DFT results

DFT (LDA) predicts that BaLuTe2F [P4/mmm] has an energy of formation of -2.25 eV/atom.

WC gives tetragonal ZnO [I4/m] a volume of 14.2 Å³/atom. When ZnO (P63mc) is measured, the volume is 11.90 Å³/atom (293 K, diffraction).

GAM predicts that orthorhombic CuTa9 [Cmmm] (in the unit cell of V9Cu) has a calculated band gap of 0.00 eV.

DFT (r2SCAN) gives tetragonal GaAg3Sr [I4mm] a density of 7.039 g/cm³, a mean distance to the nearest neighbour of 2.734 Å, a lattice constant a of 4.765 Å, a lattice constant c of 9.994 Å and a mean distance from the Ag site to its first shell of neighbours of 2.705 Å.